DFT results

wolframite-type magnesium molybdate
functional: hybrid DFT (HSE06)
calculated electronic band gap: 3.95 eV
experimental value: MgMoO4 (C2/m): band gap 4.97 eV (single crystal, optical absorption edge)

Si2H2S3 (space group P-42_1c, no. 114)
functional: r2SCAN+D4
calculated electronic band gap: 3.63 eV

rock-salt lithium hydride
functional: hybrid DFT (HSE06)
calculated electronic band gap: 3.97 eV

AgMg2AlSe4 (space group Pmn2_1, no. 31)
functional: hybrid DFT (HSE06)
calculated electronic band gap: 3.01 eV

CuAlSeS (space group I212121)
functional: hybrid DFT (HSE06)
calculated electronic band gap: 2.63 eV

GaSiO3 (space group P-31m, no. 162)
functional: hybrid DFT (HSE06)
calculated electronic band gap: 5.52 eV

SrSiO3 (space group P-1)
functional: DD-RSH-CAM with spin-orbit coupling
calculated electronic band gap: 8.55 eV

Ba2GaSbS5 (space group Pnma, no. 62)
functional: r2SCAN+rVV10
calculated electronic band gap: 2.54 eV

In5SnSb3Te (space group P1, no. 1)
functional: hybrid DFT (HSE06)
calculated electronic band gap: 0.31 eV

Bi2CuO4 (space group P4/ncc)
functional: DFT (r2SCAN)
calculated electronic band gap: 1.32 eV
experimental value: band gap 1.7 eV

orthoferrite TbFeO3
functional: DFT (r2SCAN)
remark: 4f levels left out
calculated electronic band gap: 1.64 eV

barium monoferrite (space group Cmc2_1, no. 36)
functional: hybrid DFT (HSE06)
calculated electronic band gap: 4.68 eV

BiGeTe3 (space group P-31m, no. 162)
functional: hybrid DFT (HSE06)
calculated electronic band gap: 0.75 eV

Ag2HgSiTe4 (space group I-42m, no. 121)
functional: hybrid DFT (HSE06)
calculated electronic band gap: 0.64 eV

tetragonal Sr2ZnMoO6
functional: hybrid DFT (HSE06)
calculated electronic band gap: 3.65 eV
experimental value: band gap 2.7 eV (powder, diffuse reflectance)

aluminum iodate (space group P6_3, no. 173)
functional: GW (G0W0 from HSE06)
calculated electronic band gap: 6.23 eV

La2Pt8B (space group Amm2, no. 38)
functional: DFT (r2SCAN)
calculated electronic band gap: 0.00 eV

MgZnSeS (space group P3m1, no. 156)
functional: hybrid DFT (HSE06)
calculated electronic band gap: 3.13 eV

Sr3GeO (space group Pnma)
functional: hybrid DFT (HSE06)
calculated electronic band gap: 0.73 eV

Sr3AsP2 (space group P-62m, no. 189)
functional: r2SCAN+rVV10
calculated electronic band gap: 0.67 eV

BiCrO3 (space group Pnma)
functional: hybrid DFT (HSE06)
calculated electronic band gap: 3.30 eV
experimental value: BiCrO3 (C2/c): band gap 2.7 eV (approximate value)

cubic TiS2 (space group Fd-3m)
functional: DFT (r2SCAN)
calculated electronic band gap: 0.00 eV
experimental value: TiS2 (P-3m1): band gap 0.3 eV (give or take 0.1, an indirect gap, at an unstated temperature, by angle-resolved photoemission, on a nearly stoichiometric sample)

Ti8GeSi7 (space group P-1, no. 2)
functional: DFT (r2SCAN)
calculated electronic band gap: 0.00 eV

L21 Fe2MnAl
functional: OFR2
calculated electronic band gap: 0.22 eV

Ca2Zn3Pb6 (space group Cmcm, no. 63)
functional: hybrid DFT (HSE06)
calculated electronic band gap: 0.00 eV

Ca3Ni2Ge3 (space group Cmcm)
functional: hybrid DFT (HSE06)
calculated electronic band gap: 0.00 eV

TlCu(CO3)(OH) (space group P6_3/m, no. 176)
functional: hybrid DFT (HSE06)
calculated electronic band gap: 3.91 eV

CdGaPS (space group R3m, no. 160)
functional: hybrid DFT (HSE06)
calculated electronic band gap: 2.13 eV

potassium hexafluoroaluminate (space group Fm-3m, no. 225)
functional: hybrid DFT (HSE06)
calculated electronic band gap: 8.71 eV

Ti3AlC4 (space group Pm-3m, no. 221)
functional: DFT (r2SCAN)
calculated electronic band gap: 0.00 eV

Y2V2O7 (space group Fd-3m)
functional: r2SCAN+rVV10
calculated electronic band gap: 0.00 eV

MnIr2 (space group Cmcm, no. 63)
functional: DFT (r2SCAN)
calculated electronic band gap: 0.00 eV